Crystal, Symmetry, Case, Method, Remark, Result, expt.
tetragonal magnesium boron nitride (Mg3BN3), P4/mmm, "indium substituting for boron (In(B)), 1-in-8 replacement", LDA, doubtful: it includes the strain energy of another functional's geometry, substitutional energy 4.92 eV, -
trigonal GaAl2N3(10-10) surface, P31m, thickness t = 14.1 Å, SevenNet-l3i5 (machine-learned potential), -, surface energy per unit area 1.94 J m-2, -
tetragonal cadmium selenide (CdSe), P4_2/mnm, "(101) face, thickness t = 11.2 Å", HISS, -, ionization energy 6.58 eV, "CdSe (wurtzite, P63mc): ionisation energy 6.62 eV (photothreshold)"
CsLiTeCl6, P312, -, PBEsol, -, electron effective mass 1.65 mₑ, -
tetragonal ordered Zr0.25Ti0.75Au, P4mm, "niobium substituting for zirconium (Nb(Zr)), 1-in-4 replacement", SevenNet-l3i5 (machine-learned potential), -, substitutional energy 0.73 eV, -
monoclinic Ag2HgSiS3Te(010) surface, Cm, thickness t = 4.0 Å, r²SCAN, -, conduction band minimum below the vacuum level 4.06 eV, -
tetragonal ordered Mg0.5Hg0.25Zn0.25S, I-42m, -, HSE06, -, cell volume per atom 22.7 Å3/atom, -
trigonal ordered Fr2KI1.5Cl1.5, P-3m1, -, PET-MAD-S 1.6 (machine-learned potential), -, Voigt–Reuss–Hill shear modulus 5.63 GPa; E_Hill 14.73 GPa; elastic stiffness c11 19.44 GPa; elastic stiffness c12 7.50 GPa; elastic stiffness c13 10.61 GPa; elastic stiffness c33 19.64 GPa, -
tetragonal Co2PdAl3(110) surface, P4/mmm, thickness t = 4.0 Å, HSE12s, doubtful: it includes the strain energy of another functional's geometry, surface energy per unit area 0.68 J m-2, -
monoclinic TiMnO4(001) surface, P2/c, thickness t = 4.9 Å, r2SCAN+rVV10, not the ground state, magnetic moment 0.50 μB/atom, -
rhombohedral Co2Ni3, R-3m, -, PBEsol, -, lowest q = 0 optical phonon frequency ν_opt (minus sign if imaginary) 96.38 cm-1, -
monoclinic ordered HgSe0.75S0.25, Pm, -, LDA, doubtful: it includes the strain energy of another functional's geometry, mixing enthalpy with respect to Pnma HgS and Pnma HgSe 4.514 meV per atom, -
Ce2N2Se, P-3m1, -, HSE06, -, unit-cell edge length a 3.900 Å; unit-cell parameter c 6.916 Å; density 7.058 g/cm³; average nearest-neighbour interatomic distance 2.405 Å; shortest nearest-neighbor distance 2.242 Å, "c = 7.048 Å (single crystal, single-crystal X-ray diffraction)"
orthorhombic Cu4In3Sn, Pmm2, "neutral antisite indium on the tin sublattice (In(Sn)), vs. pure elements, 32 atoms/cell", MS-PBEl, doubtful: it includes the strain energy of another functional's geometry, formation energy E_f 0.07 eV, -
rhombohedral Y7FeI12, R-3, "titanium substituting for yttrium (Ti(Y)) (6-fold site), 1-in-14 replacement", r²SCAN, -, total magnetic moment per cell 1 μB; max. atomic spin moment m_s 1.936 μB, -
HfTiWGe6, P2, "neutral Hf vacancy, 36-atom cell, from the pure elements", HSE06, doubtful: it includes the strain energy of another functional's geometry, formation energy E_f 3.38 eV, -
tetragonal Pt2CuAl, P4/mmm, "scandium substituting for copper (Sc(Cu)), 1-in-8 replacement", r²SCAN, -, density of states within about 0.4 eV of the Fermi energy 0.248 states/eV per atom, -
cubic vanadium (V), Fd-3m, -, PBEsol, -, density of states within about 0.2 eV of the Fermi energy 1.444 states/eV per atom, -
rhombohedral MgY2CoO6, R-3, -, r²SCAN, -, magnetic moment 0.10 μB/atom, -
cubic MgYCu4, F-43m, "neutral yttrium vacancy (V(Y)), periodic cell with 24 atoms", HSE06, -, density of states within about 0.4 eV of the Fermi energy 0.416 states/eV per atom, -
triclinic ordered In0.5Ga1.5S3, P1, -, PBEsol, -, lowest photon energy hν with α ≥ 10 μm⁻¹ 2.954 eV; reflectance at 589 nm 24.93 %; refractive index at 589 nm 2.993; k (589 nm) 0.051; refractive index at 193 nm 2.230; k (193 nm) 2.100, -
rhombohedral ordered In0.25Al0.75As0.375Sb0.625, R3m, "neutral aluminum vacancy (V(Al)) (site 4 of 6), vs. pure elements, 48 atoms/cell", SOGGA, doubtful: it includes the strain energy of another functional's geometry, formation energy E_f 3.24 eV, -
monoclinic Ta3NbRu5Co, Cm, -, HSE06, -, calculated band gap E_g 0.00 eV, -
Y4Au3Zn, P4/mmm, "(110) surface, 10.1 Å film", HSE06, doubtful: it includes the strain energy of another functional's geometry, surface energy per unit area 1.07 J m-2, -
CaYAl2Si2, C2/m, -, PBEsol, -, θ_D from elastic constants 482.4 K, -
orthorhombic TiNb5Rh4Cu4Al2, Fmm2, -, mBEEF, -, density of states within about 0.4 eV of the Fermi energy 0.718 states/eV per atom, -
hexagonal Ca3ZnAl3Sn2, P-62m, -, r²SCAN, -, heat of formation -0.46 eV atom⁻¹, -
tetragonal Ta2TiNb12, I4/m, -, PBEsol, -, cell volume per atom 17.4 Å3/atom, -
hexagonal CaZnSi, P6_3/mmc, "neutral zinc vacancy (V(Zn)), periodic cell with 24 atoms", r²SCAN, -, density of states within about 0.4 eV of the Fermi energy 0.219 states/eV per atom, -
orthorhombic Al3SbAs2, Cmcm, -, r²SCAN, -, B_0 81 GPa, -
Ca2Sn2AsP, P4mm, "(110) surface, 5.9 Å film", WC, doubtful, density of states within about 0.2 eV of the Fermi energy 0.390 states/eV per atom, -
orthorhombic HfPt3Pd4(010) surface, Immm, thickness t = 4.0 Å, r2SCAN+SOC, doubtful, density of states within about 0.2 eV of the Fermi energy 0.831 states/eV per atom, -